r2SCAN+rVV10 predicts that NaLuCl₄ [Pbcn] has a mean electron effective mass of 2.10 electron masses.
DFT (r2SCAN) predicts that La₂FePt₃Ge₄ [P-4m2] has a largest spin moment within a sphere of 2.88 μB.
DFT (r2SCAN) predicts that Ru₅Ga₆ [Immm] has a wavelength (dip in reflectance) of 480 nm and a reflectance (dip in reflectance) of 40 %.
DFT (r2SCAN) predicts that SrZn3Ge2 [C2/m] has an electrons per atom (filled shells, Zn 3d) of 10, a band centre from the Fermi level (filled shells, Zn 3d) of -7.99 eV, an electrons per atom (filled shells, Ge 4s) of 1.7, a band centre from the Fermi level (filled shells, Ge 4s) of -8.94 eV, an electrons per atom (filled shells, Ge 4p) of 4.0 and a band centre from the Fermi level (filled shells, Ge 4p) of -3.16 eV.
r2SCAN shifted to the HSE06 gap predicts that RbTaTeO₆ [P-31c] has a refractive index at 589 nm (across c) of 1.86 and a refractive index at 589 nm (along c) of 1.73.
r2SCAN+rVV10 gives Y4CuTeSe2 [P2/m] a width of hyperbolic range of 0.00 eV and a mean interband ε2 from 800 to 2500 nm of 23.
DFT (r2SCAN) predicts that Ca₂PtInO₆ [P2₁/c] has a sizes of spin moments (with spin-orbit coupling, Pt) of 0.00 μB and a net spin moment (with spin-orbit coupling) of 0.00 μB per formula unit.
DFT (r2SCAN) gives KNpTiO₅ [C2/c] a formation energy of -3.08 eV per atom.
DFT (r2SCAN) gives In₂SnO₅ [Pnma] an electron mass (along c) of 0.20 m_e, an electron mass (along b) of 0.20 m_e and an electron mass (along a) of 0.21 m_e.
DFT (r2SCAN) gives Ni₄Ge₃Te [Pmm2] a nearest neighbours (Ni–Ge) of 2.38 Å, a nearest neighbours (Ni–Ni) of 2.40 Å and a nearest neighbours (Ni–Te) of 2.52 Å.
DFT (r2SCAN) predicts that Hf₂AuAl₂ [C2/m] has a nearest neighbours (Au–Al) of 2.49 Å and a nearest neighbours (Hf–Al) of 2.81 Å.
r2SCAN+rVV10 gives SbBrF₈ [Pcca] a volume of 14.9 Å³ per atom. In the lab, SbBrF8 (Pcca) shows a volume of 16.10 Å³/atom (diffraction).